DFT results

1. Y2TeSe [R3m, No. 160], Br at the Se position (Br_Se), 1 in 7: r2SCAN (remark: doubtful) DOS within ~0.4 eV of EF 0.452 states/eV per atom
2. Ti5AuIn4 [P4/mmm, No. 123], (101) surface plane, 11.7 Å film: PBEsol E_vac − EF 3.8 eV
3. Y5Ag [P4/mmm, No. 123]: r2SCAN+rVV10 DOS within ~0.2 eV of EF 1.511 states/eV per atom
4. TiCoNiZn [F-43m, No. 216], (110) surface plane, 4.1 Å film: HISS DOS within ~0.2 eV of EF 0.439 states/eV per atom
5. Au3Sn4, (100) film, about 8 Å thick (on the ordered crystal's own axes), with In for the outermost Sn: PBEsol average nearest-neighbor distance 2.741 angstrom, height difference Δz between the highest and lowest atoms 6.870 angstrom, substituent–host nearest-neighbor distance in the film 2.716 angstrom
6. MgCu3Zn2 [P6_3/mmc, No. 194]: r2SCAN ΔHf -0.1 eV/atom
7. Zr4Mo4CN7 [Pm], neutral Zr vacancy (site 2 of 4), 32-atom cell, from the pure elements: PBEsol defect formation enthalpy ΔHf 3.2 eV
8. L21 TiCu2Al, (110) surface plane, 6.3 Å film: HSE06 E_vac − EF 4.6 eV
9. CuGa3Ge [P3_121, No. 152]: r2SCAN density ρ 6.790 g/cm^3, average nearest-neighbor distance 2.483 angstrom, unit-cell edge length a 6.038 angstrom, unit cell dimension c 8.023 angstrom, mean nearest-neighbour (NN) distance of germanium for a coordination number of 8 2.764 angstrom, mean nearest-neighbour (NN) distance of gallium for a coordination number of 8 2.733 angstrom
10. CoCu2Al4 [Cm, No. 8]: r2SCAN ΔHf -0.2 eV/atom
11. Ga6AlInAs6Sb2 [Pm, No. 6]: SCAN0 (remark: doubtful: it includes the strain energy of another functional's geometry) energy of mixing ΔE_mix (reference states: Ga3AlAs3Sb and Ga3InAs3Sb, both in space group R3m) -2.824 meV/atom
12. NiAl2, (100) surface slab, about 13 Å thick ({111} on the underlying cubic axes), with Si for the outermost Al: PBEsol E_vac − EF 4.8 eV
13. Al6NP4As [Pm, No. 6], neutral N antisite on the P site (N_P) (site 1 of 4), 24-atom cell: DD-r2SCANH calculated largest energy gap near the Fermi level 1.094 eV, calculated HOMO-LUMO gap 1.094 eV
14. δ′-dititanium nitride, Bi at the Ti position (Bi_Ti), 1 in 20: r2SCAN-L (remark: doubtful: it includes the strain energy of another functional's geometry) substitution energy 5.2 eV
15. GeNO2 [Pm, No. 6], neutral N vacancy (V_N) (site 1 of 2), 32-atom cell: LDA (remark: doubtful: differences from other cells or methods may come from unequal k-meshes, smearings or other settings) largest local magnetic moment (spin contribution) 1.046 μB
16. Rb2MnBr4 [I4/mmm, No. 139], Cl at the Br position (Cl_Br) (next to 1 Mn), 1 in 16: PBEsol total spin magnetic moment of the cell 0.000 μB, largest local magnetic moment (spin contribution) 4.352 μB
17. BaAg2F8 [I422], neutral Ag vacancy, 33-atom cell: HSE06 calculated HOMO-LUMO gap 0.424 eV, total spin magnetic moment of the cell 1 μB, largest local magnetic moment (spin contribution) 0.226 μB
18. Co3AgCu2 [P3m1, No. 156], (11-20) surface plane, 6.4 Å film: r2SCAN DOS within ~0.2 eV of EF 0.572 states/eV per atom, spin polarisation near the Fermi level -54.19 %, largest local magnetic moment (spin contribution) 2.120 μB
19. WCr [Pm-3m, No. 221], (110) surface plane, 6.4 Å film: HSE12 (remark: doubtful: it includes the strain energy of another functional's geometry) specific surface energy 4.2 J/m2
20. InPbClI2 [Cmcm, No. 63], 2D form, 1 layer: r2SCAN+rVV10 cleaving energy 0.4 J/m2
21. Co5Ga6 [Immm, No. 71], (001) surface plane, 6.0 Å film: HSE06 E_vac − EF 4.7 eV
22. Sr3Ca4Zn [P4/mmm, No. 123], (110) surface plane, 8.2 Å film: r2SCAN DOS within ~0.2 eV of EF 1.195 states/eV per atom
23. NpO2 [Fm-3m]: HISS calculated VBM–CBM gap 4.0 eV [observed: NpO2 (Fm-3m): band gap 2.85 eV (film, 295 K, optical absorption)]
24. Ta3MoAs4P4 [Cm, No. 8], W at the Ta position (W_Ta) (next to 5 As, 3 P and 3 Ta), 1 in 9: r2SCAN unit-cell edge length a 9.035 angstrom, b lattice parameter 3.360 angstrom, unit cell dimension c 13.28 angstrom, average nearest-neighbor distance at the 11-coordinate dopant site 2.784 angstrom, ΔV/V (per-atom volumes) -0.544 %
25. AgHg2BS4 [Pmn2_1, No. 31], In at the Hg position (In_Hg), 1 in 8: LDA calculated largest energy gap near the Fermi level 0.683 eV, calculated HOMO-LUMO gap 0.000 eV
26. Ta2Cr2O11 [R-3m, No. 166], 2D form, 1 layer: HSE06+D3 average electron effective mass 0.72 m₀
27. HfCoGe [P4/nmm, No. 129], Ga at the Ge position (Ga_Ge), 1 in 8: SevenNet-l3i5 (machine-learned potential) substitution energy 0.3 eV
28. TiIr2RhAl4 [R-3m, No. 166]: PBEsol+DMFT (remark: not the ground state) long-time d-shell moment in the paramagnet (maximum over sites) 0.829 μB, largest unscreened (instantaneous) d-shell local moment 1.803 μB
29. Bi2Se2S [C2/m, No. 12]: rev-vdW-DF2 calculated VBM–CBM gap 0.2 eV
30. TiBiAl2O6 [R3, No. 146], Zr at the Ti position (Zr_Ti), 1 in 4: PBEsol DOS within ~0.4 eV of EF 0.311 states/eV per atom, spin polarisation near the Fermi level 85.63 %, total spin magnetic moment of the cell 3.97 μB, largest local magnetic moment (spin contribution) 0.873 μB
31. Co2Ag3Cu2 [Cm, No. 8], neutral Co vacancy (V_Co) (next to 5 Ag, 2 Co and 5 Cu), 35-atom cell: PBEsol DOS within ~0.4 eV of EF 0.908 states/eV per atom, spin polarisation near the Fermi level -65.71 %, total spin magnetic moment of the cell 14.69 μB, largest local magnetic moment (spin contribution) 1.671 μB
32. GaBAs2 [P3m1, No. 156], neutral Ga vacancy (V_Ga) (site 1 of 3), 48-atom cell: SCAN calculated HOMO-LUMO gap 0.000 eV